First-principles data

compound & symmetry & case & method & remark & calculated energy band gap [eV] & experiment \\
\hline
trigonal HfVS4 & P-3m1, No. 164 & -3.6% biaxial strain parallel to (0001) & rev-vdW-DF2 & - & 0.0 & - \\
trigonal HfTiNbN3 & P3m1, No. 156 & - & PBE+SOC & - & 0.0 & - \\
trigonal ScAl2N3 & P3m1, No. 156 & biaxially strained by +2% in the (0001) plane, cell otherwise fixed & PBE0 & - & 4.9 & - \\
Hg2Zn2S3Se & P3m1 & - & r2SCAN meta-GGA & - & 0.6 & - \\
monoclinic In3AlPAs3 & Pm, No. 6 & - & HSE06 hybrid DFT & - & 1.2 & - \\
orthorhombic CaF2 & Pmc21, No. 26 & - & GW (G0W0@PBE) & - & 10.3 & CaF2 (Fm-3m): band gap 12.6 eV \\
rhombohedral CdZnSSe & R3m, No. 160 & - & r2SCAN+SOC & - & 1.6 & Cd0.5Zn0.5S0.5Se0.5 (wurtzite, P63mc): band gap 2.45 eV (film, 300 K, optical transmission) \\
hexagonal MoZrSe4 & P-6m2, No. 187 & -2% biaxial strain parallel to (0001) & GFN1-xTB (tight binding) & doubtful: it relaxed to a cell whose proportions differ from the given one's by over 8% & 0.2 & - \\
monoclinic InGa3Al2P6 & Pm, No. 6 & - & DFT (PBE) & - & 1.5 & - \\
In3Al2N5 & R3m & on the lattice of In3Ga2N5 & HSE06 hybrid DFT & - & 1.3 & Al0.40In0.60N (alloy, P63mc): optical gap 2.3 eV (film, 298 K, apparent gap, high residual carrier concentration, optical transmittance) \\
Ga2Al2SbAs3 & Cm & - & WC & - & 0.5 & - \\
ScSbSeTe2 & - & 2D sheet, ε_biax = +1.2% in plane & HSE06 hybrid DFT & - & 1.3 & - \\
trigonal Sn3STe2 & P-3m1, No. 164 & under uniaxial strain of +2% in the [0001] direction & PBE0 & - & 0.0 & - \\
trigonal PbSi2C3 & P3m1, No. 156 & - & revTPSS & - & 0.2 & - \\
tetragonal In5AlN6 & P-4m2, No. 115 & +1.5% biaxial strain parallel to (001) & DFT-LDA & - & 0.2 & - \\
monoclinic Pd2PSb2Br & P21, No. 4 & - & DFT (PBEsol) & - & 0.0 & - \\
tetragonal Sr2TiRuO6 & P4/mmm, No. 123 & pressurized to 10 GPa & DFT (PBE) & - & 0.0 & - \\
rhombohedral NaInS2 & R-3m, No. 166 & +3% biaxial strain parallel to (0001) & DFT-LDA & - & 1.7 & unstrained NaInS2 (R-3m): band gap 2.3 eV \\
rock-salt CaTe & - & - & HSE06@PBE & - & 2.5 & optical gap 4.1 eV \\
TiSSe & - & 2D sheet, using the SnSSe cell parameters & HSE06 hybrid DFT & - & 1.1 & - \\
cubic PbHfO3 & Pm-3m & - & HSE06 hybrid DFT & - & 3.5 & PbHfO3 (perovskite, Pbam): band gap 3.4 eV (optical measurement) \\
orthorhombic ordered Zr0.125Ti0.875Si & Pmmm, No. 47 & under uniaxial strain of -1% in the [100] direction & DFT (PBE) & - & 0.0 & - \\
K4BePAs & R3m & +1.12% shear strain between [1-100] and [0001] & GLLB-SC & - & 3.2 & - \\
cubic perovskite CaTiO3 & - & - & HSEsol & - & 3.3 & CaTiO3 (orthorhombic, Pnma): band gap 3.6 eV \\